Calculated properties

[r2SCAN+rVV10] WTe2 [Pmn21], sheet, 3 layers (remark: doubtful): work function = 4.53 eV [experimental value: WTe2 (Pmn21): work function 4.9 eV ((001) face, laser ARPES)]
[PBEsol] MoCrC2 [P-3m1], (10-10) surface, 7.3 Å film (remark: doubtful): work function = 4.69 eV
[r2SCAN] LiOsO3(11-20) surface [R-3c], film 5.1 angstroms in thickness: surface energy γ = 1.41 J m⁻²
[PBEsol] TiNbCoRu [Imma]: Co–neighbour distance averaged over the 8 closest atoms = 2.643 Å
[HSEsol] CuInS2 [P63/mmc]: calculated largest spacing between adjacent energy levels near the Fermi level = 1.979 eV, calculated energy gap between occupied and unoccupied states = 1.979 eV [experimental value: CuInS2 (I-42d): band gap 1.5 eV (optical absorption and thermoreflectance)]
[PBEsol] theta-Al2Cu [I4/mcm], (101) surface, 9.4 Å film: near-Fermi-level density of states (DOS, window half-width ≈ 0.2 eV) = 0.413 states/eV per atom
[r2SCAN+D3(BJ)] In3Ga3Se2Te4 [Cm], nanosheet, 2-layer stack (remark: doubtful): ionisation energy = 5.29 eV
[SCAN] ordered Ga0.4Al0.6Sb [Imm2]: calculated direct gap Eg,dir = 0.932 eV
[PBE] WSiC2 [P63mc], Bi_{Si}, doped with 25% bismuth: near-Fermi-level density of states (DOS, window half-width ≈ 0.4 eV) = 0.341 states/eV per atom
[MS2] GeSi5 [I-4m2]: calculated largest spacing between adjacent energy levels near the Fermi level = 0.983 eV, calculated energy gap between occupied and unoccupied states = 0.983 eV
[PBEsol] α-Ga(001) surface, film 13.4 angstroms in thickness: work function = 4.14 eV [experimental value: Ga (Cmce): work function 4.36 eV]
[PBE] TiIrSi2 [P21/m]: mean atomic volume = 14.4 Å³/atom
[PBEsol] corundum-type In2O3(0001) surface, film 9.7 angstroms in thickness: mean nearest-neighbor separation = 2.078 Å, vertical distance between the film's topmost and bottommost nuclei = 7.357 Å, shortest interatomic contact = 1.989 Å
[PBEsol] YSe [I4/mmm], Vac_{Se}^{0}, biaxial ε∥ = -2% on (001), 32 atoms/cell: near-Fermi-level density of states (DOS, window half-width ≈ 0.4 eV) = 0.493 states/eV per atom
[PET-OMat-S (machine-learned potential)] Fe3Al2Si3 [P-1], As substituting for Si (11-fold site), 1 in 12: substitution energy = 1.03 eV
[rev-vdW-DF2] ZrB2, film with its surfaces parallel to the (11-20) planes, thickness of about 8 Å, with substitution of the outermost Zr by Hf: near-Fermi-level density of states (DOS, window half-width ≈ 0.2 eV) = 0.465 states/eV per atom
[rev-vdW-DF2] HfSnS4 [P3m1]: calculated largest spacing between adjacent energy levels near the Fermi level = 1.043 eV, calculated energy gap between occupied and unoccupied states = 1.043 eV
[PBEsol] Ba2Ag2CS [P-6m2], neutral Li interstitial, 24-atom cell: maximum host-atom displacement = 0.225 Å
[PBE] BaPSe3(010) surface [P21/c], film 12.2 angstroms in thickness: surface energy γ = 0.38 J m⁻²
[HSE06@PBE] ordered ZnS0.5Se0.5 [P3m1]: calculated largest spacing between adjacent energy levels near the Fermi level = 2.517 eV, calculated energy gap between occupied and unoccupied states = 2.517 eV
[WC] TiBiFe2O6 [R3] (remark: not the ground state): largest atomic spin magnetic moment = 3.716 μ_B
[PBE+D3(BJ)] Cu5ZnS4Te2 [P3m1], P_{S} (site 3 of 4), doped with 25% phosphorus (remark: doubtful): lattice parameter c = 18.64 Å
[r2SCAN] GaTe, nanosheet: ionisation energy = 5.52 eV
[PBEsol] Ga3Al3P2As4 [P3m1], Sn_{Al} (next to 1 As and 3 P), substituted fraction x = 1/9 (remark: doubtful): substitution energy = 1.59 eV